{"compound": "ZnWO4", "space_group": "P2/c", "lab value": "bulk modulus = 153 GPa (ultrasonic velocities)", "method": "LAK", "incompressibility [GPa]": 151}
{"compound": "KPb2Cl5", "space_group": "P21/c", "lab value": "volume = 27.44 Å³/atom (diffraction)", "method": "optB88-vdW", "remark": "it relaxed far from the starting structure", "cell volume per atom [Å^3/atom]": 27.5}
{"compound": "chalcopyrite LiGaTe2", "space_group": "I-42d", "method": "RPBE", "ΔEf [eV/atom]": -0.65}
{"compound": "BiTeI", "space_group": "P3m1", "method": "r2SCAN0", "remark": "the highest of several in any direction", "zone-centre longitudinal optic mode frequency [cm⁻¹]": 159}